Computed values

Q: What does r²SCAN give for tetragonal Ba2NiCoO5 in I4_1md, no. 109?
A: The V/N is 15.7 A^3/atom.

Q: What does HSE06 give for CaPb2Sb2 in R-3m?
A: The computed band gap is 0.00 eV.

Task: estimate the r²SCAN result for monoclinic Na2MnH2O in P2_1/c, no. 14.
Answer: crystal density 2.73 g/cm³, formation energy with respect to competing phases 26 meV atom⁻¹ and cohesive energy Ec 2.97 eV per atom

Q: What does r2SCAN+U give for NaMnF5 in Immm?
A: The crystal density is 3.00 g/cm³ and the formation energy with respect to competing phases is 18 meV atom⁻¹.

Q: What does HSE06 give for Ba6N3Te in P63/m?
A: The computed band gap is 0.00 eV.

Q: What does HSE06 give for Sr2LuO2(BO3) in Pm?
A: The E_form is -3.01 eV per atom.

Q: What does r2SCAN+U give for orthorhombic LiBeVO4 in I2_12_12_1, no. 24?
A: The magnetization M is 0.00 Bohr magnetons per atom.

Q: What does HSE06 give for tetragonal silver tetrachloroaluminate (AgAlCl4) in I-4, no. 82?
A: The computed band gap is 5.17 eV.

Task: estimate the r2SCAN+rVV10 result for tetragonal Li4BN2(N3) in P4/mmm, no. 123.
Answer: static dielectric constant ε0 5.8

Task: estimate the HSE06 result for Li2ZnSiO4 in Cmc21.
Answer: computed band gap 5.82 eV

Task: estimate the r2SCAN+rVV10 result for Mn2SbI in P4mm.
Answer: computed smallest direct gap 0.81 eV

Task: estimate the r²SCAN result for Zr5TaC3 in P31m.
Answer: V/N 16.6 A^3/atom

Measurements on Mn2O3 (phase not stated) find a density of 4810 kg/m³.
Q: What does r2SCAN+U give for orthorhombic manganese sesquioxide (Mn2O3) in Immm, no. 71?
A: The crystal density is 4.93 g/cm³, the formation energy with respect to competing phases is 103 meV atom⁻¹ and the total density of states (TDOS) at EF is 0.23 per eV per atom.

Q: What does HSE06 give for trigonal NaCu3S2 in P-3m1, no. 164?
A: The computed smallest direct gap is 2.41 eV and the crystal density is 3.47 g/cm³.

Task: estimate the r²SCAN result for hexagonal LaNi2Pt3 in P6/mmm, no. 191.
Answer: E_form -0.71 eV per atom

Task: estimate the r²SCAN result for hexagonal ReBe2 in P6_3/mmc, no. 194.
Answer: shear modulus μ 190 GPa and tensile modulus 457 GPa

Task: estimate the r²SCAN result for rhombohedral aluminium sulfide (Al2S3) in R-3c, no. 167.
Answer: V/N 17.2 A^3/atom

Task: estimate the r²SCAN result for orthorhombic CaTcO3 in Pnma, no. 62.
Answer: crystal density 5.33 g/cm³, formation energy with respect to competing phases -56 meV atom⁻¹ and cohesive energy Ec 5.81 eV per atom

Q: What does r2SCAN+rVV10 give for RbGeBr3 in R3m?
A: The E_form is -1.17 eV per atom.

Task: estimate the r²SCAN result for rhombohedral ZrCuAl in R-3m, no. 166.
Answer: V/N 16.4 A^3/atom

Task: estimate the r²SCAN result for orthorhombic Li2Sr3FeN3 in Pmmm, no. 47.
Answer: crystal density 3.81 g/cm³, formation energy with respect to competing phases 32 meV atom⁻¹ and cohesive energy Ec 3.67 eV per atom

Q: What does r²SCAN give for tetragonal NaW2O6 in P4/mmm, no. 123?
A: The formation energy with respect to competing phases is -1 meV atom⁻¹ and the total density of states (TDOS) at EF is 0.15 per eV per atom.

Experiment gives CuMn2O4 (Fd-3m) a volume of 10.25 Å³/atom (diffraction).
Task: estimate the r²SCAN result for tetragonal spinel copper manganite.
Answer: V/N 10.2 A^3/atom

Task: estimate the HSE06 result for rhombohedral TiFeH4 in R-3m, no. 166.
Answer: computed band gap 0.00 eV

Q: What does r2SCAN+U give for V2OCl2 in Fddd?
A: The crystal density is 3.68 g/cm³ and the formation energy with respect to competing phases is 199 meV atom⁻¹.

Q: What does the RPA on formation and cohesion (on PBE's orbitals) give for MgNiH3 in Pm-3m?
A: The RPA formation energy is -0.09 eV per atom and the RPA cohesive energy is 2.57 eV per atom.

Task: estimate the r²SCAN result for orthorhombic Ba2Pd in Pnma, no. 62.
Answer: V/N 43.3 A^3/atom

Task: estimate the r²SCAN result for orthorhombic lithium indium selenide (LiInSe2) in Pmc2_1, no. 26 (non-spin-polarized).
Answer: V/N 26.3 A^3/atom

Task: estimate the r2SCAN+rVV10 result for RbLiMn2P2 in P4/nmm.
Answer: max. atomic moment 3.72 μ_B, magnetic polarization J 0.00 T and energy advantage of parallel spin alignment over the best alternative arrangement -519 meV per magnetic atom

Task: estimate the r²SCAN result for UOsIrSi2 in P4/nmm.
Answer: E_form -0.82 eV per atom

Task: estimate the r²SCAN result for monoclinic Zr2FeP2 in C2/m, no. 12.
Answer: V/N 16.2 A^3/atom

Q: What does PBE give for orthorhombic Ni2TaTe2 in Pnma, no. 62?
A: The E_form is -0.28 eV per atom.